DFT results

formula & space group & system & method & result & measured \\
\hline
AgAs₂Ga₃Se₂ & P4̄m2 & holes & HSE06+SOC & thermoelectric power at 600 K and a carrier density of 1e+18 cm⁻³ 598 μV/K; thermoelectric power at 600 K and a carrier density of 1e+19 cm⁻³ 403 μV/K; thermoelectric power at 600 K and a carrier density of 1e+20 cm⁻³ 227 μV/K; thermoelectric power at 600 K and a carrier density of 1e+21 cm⁻³ 90 μV/K & - \\
Cs₂F₄OTe & Cmcm & conduction electrons & r²SCAN+SOC & thermoelectric power at 900 K and a carrier density of 1e+18 cm⁻³ -784 μV/K; thermoelectric power at 900 K and a carrier density of 1e+19 cm⁻³ -585 μV/K; thermoelectric power at 900 K and a carrier density of 1e+20 cm⁻³ -386 μV/K; thermoelectric power at 900 K and a carrier density of 1e+21 cm⁻³ -186 μV/K & - \\
H₂O₆STh & Pnma & - & r²SCAN & mean atomic volume 12.7 Å^3/atom & volume 12.45 Å³/atom (100 K, diffraction) \\
ordered GaSb₀.₇₅As₀.₂₅ & I4̄2m & - & r²SCAN+rVV10 and r²SCAN & Fröhlich coupling constant α for electrons 0.023; binding energy of the electron polaron 0.70 meV; effective mass of the electron polaron 0.033 m_e; αh 0.070; h⁺ polaron binding energy 2.1 meV; m* (hole polaron) 0.33 m_e & - \\